Compound, Symmetry, Case, Theory, Remark, Result, experimental value
rhombohedral C₆H₁₂N₃OP, R3m, at 4 GPa, rVV10, -, cell volume per atom 6.8 Å3/atom, C6H12N3OP (R3m) at ambient pressure: volume = 7.89 Å³/atom (diffraction)
orthorhombic palladium cadmium gallium arsenide (Pd₁₀CdGaAs₂), Pmmm, -, PET-OMAD-S (machine-learned potential), without LO-TO splitting, highest-frequency Γ mode without LO–TO splitting 251 1/cm, -
orthorhombic C₇BrF₄N, Pna2₁, at 2 GPa, HSE06+D3, -, longest center-to-vertex distance in the Br coordination polyhedron 1.849 Å; ΔV/V0 -12.36 %, -
orthorhombic tin lead silicide (Sn₂Pb₃Si₃), Amm2, -, r²SCAN, -, longest center-to-vertex distance in the Pb coordination polyhedron 2.903 Å, -
rhombohedral VSb₃Se₈, R3̄m, -, rev-vdW-DF2, -, mean density of states in a window of roughly ±0.4 eV centred on EF 0.465 states/eV per atom; spin polarisation near the Fermi level 13.79 %; largest local spin magnetic moment μ_spin 1.001 μB, -
orthorhombic K₄Au₂PBi, Amm2, -, HSE, -, electron effective mass 0.37 m_e, -
MnCo3Pt2Ni2, P-4m2, -, PBEsol+SOC, -, mean density of states in a window of roughly ±0.2 eV centred on EF 1.095 states/eV per atom; largest local spin magnetic moment μ_spin 3.236 μB; max. abs. orbital moment on a single atom 0.075 μB, -
monoclinic HfGeO₄, C2/m, -, HSE, -, calculated bandgap energy 5.40 eV, -
Ti3Cu4SiGe, P-6, -, GGA-PBEsol, -, cell volume per atom 13.6 Å3/atom, -
trigonal chromium platinum fluoride (CrPtF₆), P3̄1c, at the lattice parameters of CoPtF₆, r²SCAN, -, net magnetic moment μ 0.50 μB/atom, -
triclinic C₆H₁₆Al₂Cl₄N₂, P1̄, at 1.5 GPa, TASK, -, mh* (harmonic average over directions) 2.893 m_e, -
cubic V-Pt compound VPt₇, Fm3̄m, -, GGA-PBEsol, -, cell volume per atom 14.8 Å3/atom, -
hexagonal ZrVS₂Se₂, P6̄m2, -, r²SCAN+rVV10, -, net magnetic moment μ 0.18 μB/atom, -
monoclinic rubidium ruthenium oxide (Rb₄RuO₄), C2/m, -, HSEsol, -, net magnetic moment μ 0.22 μB/atom, -
monoclinic Ti₇C₂N₅, C2/m, at 4 GPa, r²SCAN, -, longest center-to-vertex distance in the N coordination polyhedron 2.148 Å; ΔV/V0 -1.363 %, -
Ta4NbW5, P4/mmm, -, PET-OMat-S (machine-learned potential), -, VRH shear modulus G 63.72 GPa; modulus of elasticity (Hill average) 175.3 GPa; elastic tensor component C11 335.4 GPa; elastic tensor component C12 183.7 GPa; elastic tensor component C13 183.8 GPa; elastic tensor component C33 336.8 GPa, -
Ba2InSnAs, P21/m, -, r²SCAN, -, formation enthalpy -0.96 eV/atom, -
MgAuSb, P63mc, -, MACE-MPA-0 (machine-learned potential), without LO-TO splitting, highest-frequency Γ mode without LO–TO splitting 182 1/cm, -
monoclinic rhodium tin sulfide (RhSnS), P2₁/c, -, r²SCAN, -, cell volume per atom 18.8 Å3/atom, -
rhombohedral cesium sodium arsenide (CsNa₂As), R3̄m, -, GGA-PBEsol, -, bulk modulus 13 GPa, -
tetragonal Tl₂TeO₂F₄, I4/m, -, GGA-PBEsol, -, elastic tensor component C44 -2.15 GPa, -
ZrGeO4, Cmmm, -, GW (G₀W₀@PBE), -, calculated bandgap energy 2.99 eV, -
orthorhombic Zr-Au compound ZrAu₃, Pmmn, -, SevenNet-0 (machine-learned potential), -, formation enthalpy -0.49 eV/atom, -
rhombohedral magnesium iridium zinc oxide (Mg₂IrZnO₆), R3, shear strain of +4.5% between the [112̄0] and [0001] directions, r²SCAN, -, calculated bandgap energy 0.00 eV, -